We ran DFT (PBE) on MoSnO4 [Cmmm] (+3.6% shear strain between [010] and [100]) and found that its magnetic moment is 0.00 Bohr magnetons per atom.
We ran DFT-LDA on LaCrGe3 [P63/mmc] (+3% biaxial strain in the (10-10) plane) and found that its magnetic moment is 0.25 Bohr magnetons per atom. As measured, unstrained LaCrGe3 (hexagonal, P63/mmc) has a saturation moment per atom of 0.25 μB.
We ran rSCAN on HfV3N4 [P4/mmm] (on the lattice of HfTi3N4) (remark: doubtful) and found that its magnetic moment is 0.23 Bohr magnetons per atom.
We ran LDA+U on LuCrO3 [Pnma] (remark: not the ground state) and found that its magnetic moment is 0.60 Bohr magnetons per atom.